Calculated properties

A neutral S vacancy in a sheet of Ga2SeS (36-atom cell) was studied in rev-vdW-DF2 (remark: doubtful), where its electron affinity equals 5.03 eV.
Within HSE06, a thin film exposing the (001) face of titanium(IV) oxide (≈9-Å-thick layer) is found to have an electron affinity of 3.45 eV.
The (110) surface of zinc-blende SiGe [F-43m] (17.6 Å film, hydrogen-capped) was studied in AM05, where its electron affinity equals 3.41 eV.
A free-standing 2D crystal of alpha-germanium(II) selenide (2 monolayers) was studied in LDA, where its electron affinity equals 3.79 eV. Experiment gives GeSe (Pnma) an electron affinity of 4.27 eV (ionisation energy less the band gap).
Within PW91, the (0001) facet of beta-trisilicon tetranitride [P6$_3$/m] (4.4 Å slab) is found to have an electron affinity of 4.58 eV. Measurements on Si3N4 (amorphous) find an electron affinity of 2 eV.
The (100) facet of ordered Zr$_{0.5}$Ti$_{0.5}$O$_2$ [Pmn2$_1$] (5.8 Å slab) was studied in HSE06, where its electron affinity equals 2.89 eV.
Within GGA-PBE, the (11$\bar{2}$0) facet of InAl$_2$Sb$_3$ [P3m1] (9.0 Å slab) is found to have an electron affinity of 3.94 eV.
A free-standing 2D crystal of MoSTe [R3m] (2 monolayers) was studied in LDA (remark: doubtful), where its electron affinity equals 3.59 eV.
Within PBE0@PBE, a sheet of CdCl2 [R-3m] (1 layer) is found to have an electron affinity of 3.31 eV.
The (11$\bar{2}$0) facet of AlBN$_2$ [P3m1] (4.3 Å slab) was studied in HSE06, where its electron affinity equals 2.61 eV.
A thin film exposing the (010) face of zirconium(IV) oxide (around 10 angstroms thick, outermost oxygen swapped out for selenium) was studied in GGA-PBE, where its electron affinity equals 4.58 eV.
Within PBEsol+D3(BJ), the (11$\bar{2}$0) facet of ordered Mg$_{0.25}$Zn$_{0.75}$O [P3m1] (4.9 Å slab) is found to have an electron affinity of 4.02 eV.
Within optB88-vdW, an isolated sheet of Sb4SeSTe4 [Pm] (2 layers) (remark: doubtful) is found to have an electron affinity of 4.70 eV.
The (100) facet of rutile hafnium(IV) oxide (4.8 Å slab) was studied in GGA-PBE, where its electron affinity equals 3.05 eV. Measurements on HfO2 (phase not stated) find an electron affinity of 2.7 eV.
The (100) surface of HPbOBr [Pnma] (7.3 Å film) was studied in r²SCAN, where its electron affinity equals 3.43 eV.
Within r²SCAN, the (110) surface of CdO [F-43m] (7.1 Å film) is found to have an electron affinity of 5.01 eV.
The (11$\bar{2}$0) facet of 2H-gallium monoarsenide (6.0 Å slab) was studied in GGA-PBEsol, where its electron affinity equals 4.53 eV. When GaAs (F-43m) is measured, the electron affinity is 4.07 eV (p-type).
The neutral Te vacancy in a sheet of WSeTe (36-atom supercell) was studied in rSCAN (remark: doubtful), where its electron affinity equals 4.41 eV.
Within PBE+D3(BJ), the (10-10) surface of wurtzite AlP [P63mc] (6.7 Å film) is found to have an electron affinity of 3.82 eV.
Within GGA-PBEsol, the (100) facet of B$_2$Te$_5$ [I4/m] (12.0 Å slab) is found to have an electron affinity of 4.51 eV.
Within LAK, the (111) facet of K2PtCl6-type rubidium hexachlorotellurate(IV) (18.3 Å slab) is found to have an electron affinity of 3.36 eV.
Within HSE06@PBE, the (100) surface of AlH3 [Pnnm] (8.1 Å film) is found to have an electron affinity of 2.52 eV.
The (11-20) surface of Pb2STe [P3m1] (6.5 Å film) was studied in GGA-PBE, where its electron affinity equals 4.10 eV.
The (010) surface of Si3Ge [Cc] (6.7 Å film, hydrogen-capped) was studied in revPBE, where its electron affinity equals 3.54 eV.
A sheet of Bi4SSe3Te2 [C2/m] (1 layer) was studied in PBE0@PBE, where its electron affinity equals 4.32 eV.
The (11$\bar{2}$0) facet of BAlP$_2$ [R3m] (7.0 Å slab) was studied in PBE+D3, where its electron affinity equals 4.57 eV.
The (0001) facet of trimagnesium diphosphide [P$\bar{3}$m1] (13.0 Å slab) was studied in HSE06, where its electron affinity equals 1.83 eV.
Within LDA, the (001) facet of CaMgO$_4$ [P2$_1$/c] (10.3 Å slab) is found to have an electron affinity of 1.85 eV.
Within r²SCAN, the (001) facet of sodium metaantimonite [C2/c] (4.4 Å slab) is found to have an electron affinity of 2.13 eV.
Within GGA-PBE, the (100) facet of ordered GaP$_{0.5}$As$_{0.5}$ [C2/m] (19.7 Å slab) is found to have an electron affinity of 4.45 eV.
A free-standing 2D crystal of ordered In$_{0.75}$Ga$_{0.25}$Se [P2$_1$/m] (2 monolayers) was studied in HSE06@PBE, where its electron affinity equals 4.25 eV.
A free-standing 2D crystal of MoTe$_4$Br was studied in HSE06@PBE, where its electron affinity equals 3.81 eV.